DFT results

When SrPbO3 (Pnma) is measured, the formation enthalpy is -949.4 kJ/mol (powder, 298.15 K, isoperibol solution calorimetry in 6M HCl). PBE predicts that SrPbO3 in Pnma has an E<sub>f</sub> of -1.71 eV per atom.
PBE predicts that tetragonal MgNi in P4/mmm, tetragonal has a calculated electronic band gap of 0.00 eV.
r2SCAN+rVV10 predicts that triclinic Li<sub>11</sub>Sb<sub>2</sub>N<sub>7</sub> in P1, triclinic has a calculated electronic band gap of 2.21 eV.
r²SCAN gives trigonal Th<sub>3</sub>Zr<sub>2</sub>Pt<sub>5</sub>Sn<sub>5</sub> in P3m1, trigonal an E<sub>f</sub> of -1.10 eV per atom.
r2SCAN+U gives monoclinic NbV<sub>3</sub>O<sub>8</sub> in Cm, monoclinic a maximum atomic magnetic moment μ<sub>max</sub> of 1.40 μ_B and a magnetic polarization J of 0.32 T.
r²SCAN predicts that Sr(OCN)2 in Fdd2 has a crystal density of 2.81 g cm⁻³, an energy above the lowest-energy combination of other phases of 108 meV/atom and a cohesion energy of 5.87 eV per atom.
As measured, V2O3 (R-3c) has a cohesive energy of 6.21 eV per atom (heats of formation). As measured, V2O3 (corundum, R-3c) has a density of 4.87 g/cm³ (given as specific gravity). PBE predicts that orthorhombic V<sub>2</sub>O<sub>3</sub> in Cmc2<sub>1</sub>, orthorhombic has a crystal density of 3.06 g cm⁻³, an energy above the lowest-energy combination of other phases of 213 meV/atom, a cohesion energy of 6.09 eV per atom and a N(E<sub>F</sub>) of 0.24 per eV per atom.
HSE06 gives rhombohedral TlPt<sub>2</sub>Se<sub>3</sub> in R-3m, rhombohedral a calculated E<sub>g</sub> (direct) of 1.49 eV.
r2SCAN+U predicts that orthorhombic LuVF<sub>6</sub> in Imma, orthorhombic has a crystal density of 3.43 g cm⁻³ and an energy above the lowest-energy combination of other phases of 64 meV/atom.
r²SCAN predicts that monoclinic RbNaBi<sub>2</sub>O<sub>4</sub> in C2, monoclinic has a magnetic moment of 0.00 μB per atom.
r²SCAN gives NpN in Fm-3m a cell volume per atom of 15.3 A^3/atom.
PBE predicts that orthorhombic RhPt<sub>4</sub>Ga<sub>2</sub>Si in Pbam, orthorhombic has a crystal density of 14.63 g cm⁻³, a cohesion energy of 5.30 eV per atom and a N(E<sub>F</sub>) of 0.34 per eV per atom.
r²SCAN predicts that hexagonal YCoGa in P-62m, hexagonal has an E<sub>f</sub> of -0.36 eV per atom.
r²SCAN predicts that triclinic ZnGa<sub>3</sub>AsTe<sub>4</sub> in P1, triclinic has a cell volume per atom of 28.9 A^3/atom.
r²SCAN predicts that trigonal LiBaPO<sub>4</sub> in P31c, trigonal has a crystal density of 4.03 g cm⁻³, an energy above the lowest-energy combination of other phases of 7 meV/atom and a cohesion energy of 5.55 eV per atom.
r²SCAN predicts that tetragonal CeNb<sub>4</sub>Ru<sub>5</sub> in P4/m, tetragonal (remark: the magnetic order is undecided) has a magnetic moment of 0.12 μB per atom.
r²SCAN predicts that LaSeS in C2/m has a crystal density of 4.93 g cm⁻³ and a cohesion energy of 5.22 eV per atom.
r²SCAN predicts that cubic quadruple perovskite BiMn<sub>7</sub>O<sub>12</sub> has an E<sub>f</sub> of -1.96 eV per atom.
r²SCAN gives hexagonal Ba<sub>3</sub>SrTa<sub>2</sub>O<sub>9</sub> in P6<sub>3</sub>/m, hexagonal a crystal density of 6.74 g cm⁻³ and a cohesion energy of 6.57 eV per atom.
r²SCAN predicts that trigonal Na<sub>4</sub>BaO<sub>3</sub> in P3m1, trigonal has a calculated E<sub>g</sub> (direct) of 2.10 eV.
r2SCAN linear response gives cubic BaNi<sub>2</sub>F<sub>6</sub> in Fm-3m, cubic a spin-wave bandwidth (linear response) of 113 meV, a θ<sub>CW</sub> (linear response) of -420 K and a magnon velocity from linear response of 39.8 km/s.
r2SCAN+U with independent particles and HSE06's gap, where absorption reaches 1 per μm gives MnUF6 in Fm-3m (gap: HSE06, wavelength: 589, thickness: 500) an E(α = 1 μm⁻¹) of 3.88 eV.
r²SCAN gives cubic LiMn<sub>3</sub>C in Pm-3m, cubic an E<sub>f</sub> of -0.01 eV per atom.
r²SCAN gives Cs3RbPb4 in Cc an E<sub>f</sub> of -0.38 eV per atom.